First-principles data

| formula | space group | case | theory | volume [Å³ per atom] | experiment |
|---|---|---|---|---|---|
| In7P3As3Sb | Imm2 | - | r2SCAN | 28.2 | - |
| antiperovskite AlTi3N | - | - | r2SCAN | 14.0 | - |
| VLiNaF6 | P312 | - | LDA | 10.5 | - |
| Pd5AuIn4 | P4/mmm | +3% biaxial strain in the (100) plane | r2SCAN | 17.5 | - |
| B1 potassium bromide | - | uniaxially strained by +3% along [111] | PBEsol | 35.5 | unstrained KBr (Fm-3m): volume 35.94 Å³/atom (diffraction) |
| Cu3Se2 | R32 | - | r2SCAN | 16.8 | Cu3Se2 (P-421m): volume 17.54 Å³/atom (diffraction) |
| kyanite (Al2SiO5) | P-1 | uniaxially strained by +3% along [010] | rigid-ion Morse (force field) | 9.2 | unstrained Al2SiO5 (P-1): volume 9.14 Å³/atom (diffraction) |
| WV2O8 | P1 | - | PET-OMat-S (machine-learned potential) | 13.4 | - |
| Mo6Ta | Fmmm | - | PET-OMAD-S (machine-learned potential) | 15.6 | - |
| MoW3O12 | I4mm | at 6 GPa | PBEsol | 13.5 | - |
| LuAlB2O6 | R-3 | +1.6% biaxial strain in the (0001) plane | r2SCAN | 9.7 | - |
| Ca2GeSe4 | P21/m | - | HSE06 | 26.4 | - |
| ZrHf2Se3Te3 | P3m1 | - | r2SCAN+D3(BJ) | 27.8 | - |
| GaIn5NAs5 | Cm | at 2 GPa | r2SCAN | 24.3 | - |
| CoLaH5 | Immm | at 4 GPa | PBEsol | 8.1 | - |
| CrV2TiC4 | R3m | (0001) plane strained biaxially by +1.5% | r2SCAN | 9.2 | - |